hybrid DFT (HSE06) predicts that InAl3P3Bi [P3m1] (at 1.5 GPa) has a frequency of the lowest Γ-point optical mode (negative values denote imaginary frequencies) of 39.30 1/cm.
DFT (PBEsol) gives Al$_9$Nb$_2$Ta [Fmmm, orthorhombic] (remark: doubtful) a dimensionless electron–phonon coupling λ$_{el}$-ph of 0.098 and an electron mean free path at 300 K of 36.86 nm.
DFT (r2SCAN) predicts that In$_2$La$_4$O [I4/mmm, tetragonal] has a calculated band-gap energy of 0.00 eV.
DFT (PBEsol) predicts that WO3 [Pbcn] (remark: without LO-TO splitting) has a highest Γ-point phonon frequency of 1063 1/cm.
DFT (PBEsol) gives AlCuF$_4$ [I$\bar{4}$, tetragonal] a frequency of the lowest Γ-point optical mode (negative values denote imaginary frequencies) of -59.55 1/cm.
hybrid DFT (HSE06) predicts that Al$_3$InP$_2$Sb$_2$ [P$\bar{4}$m2, tetragonal] (lattice parameters set to InGa$_3$P$_2$Sb$_2$ values) has a calculated minimum direct band gap of 1.735 eV.
MACE-MPA-0+D3(BJ) (machine-learned potential) predicts that AgAuCs$_3$I [I4/mmm, tetragonal] has a bulk modulus K of 12 GPa.
r2SCAN+D3(BJ) gives Au$_2$Ga$_2$S$_3$Se [P3m1, trigonal] (at a pressure of 3 GPa) a volume of 22.2 Å³ per atom.
PET-OMAD-S (machine-learned potential) predicts that copper monoxide [P4$_2$/mmc, tetragonal] has a volume of 10.7 Å³ per atom. Measurements on CuO (C2/c) find a volume of 9.85 Å³/atom (diffraction).
MACE-MPA-0+D3(BJ) (machine-learned potential) predicts that K$_2$PRb [Fm$\bar{3}$m, cubic] has a volume of 29.7 Å³ per atom.
rVV10 gives RuTi$_3$ [Cmcm, orthorhombic] a near-Fermi-level density of states (DOS, window half-width ≈ 0.2 eV) of 1.069 states/eV per atom and a total-energy difference E − E_Immm of 34.27 meV per atom.
rSCAN gives Mg2BeBN3 [P63/mmc] a volume of 10.7 Å³ per atom.